Simulation summary

formula; symmetry; case; lab value; theory; remark; cell volume per atom [Å3/atom]
Bi2In6Ti15As; Fmmm; -; -; DFT-PBEsol; -; 17.8
Y2ZnGeN4; I-42m; -; -; SevenNet-0 (machine-learned potential); -; 15.3
Cu3Mg2SbO6; R-3c; biaxial ε_∥ = -2.4%, (10-10) plane; -; DFT-r2SCAN; -; 11.5
Sb4GaAs5; I-4; -; -; PET-OMat-S (machine-learned potential); -; 28.5
Al6NiRhCo4; Imm2; -1% axial strain in the [001] direction; -; DFT-r2SCAN; doubtful; 11.8
Ga2PdPt3Y2; P3m1; -; -; DFT-r2SCAN; -; 18.7
Sn13C; I-4m2; at 2 GPa; -; DFT-PBEsol; -; 30.4
iron (Fe); Fm-3m; ++−− spin pattern; Fe (Im-3m): volume 11.78 Å³/atom (298 K, diffraction); MS-B86bl; doubtful; 10.9